Computed values

tetragonal Cu2 Y2 Zn1 [P4/mbm, #127] by HSE03 → theoretical energy gap 0.00 eV
rhombohedral O3 P2 [R3m, #160] by DFT (LDA) (remark: doubtful: it relaxed to a cell whose proportions differ from the given one's by over 8%) → volume 15.9 Å3/atom; vs experiment: O3 P2 (P21/m): volume 16.60 Å³/atom (diffraction)
tetragonal Ca1 S4 Sr1 [P4/nbm, #125] by DFT (r2SCAN) → orientationally averaged effective hole mass (harmonic average) 0.492 m_e, median optical transition energy E_med 6.519 eV
BaCoZnAl [R3m] by hybrid DFT (HSE06) → near-Fermi-level density of states (DOS, window half-width ≈ 0.2 eV) 0.611 states/eV per atom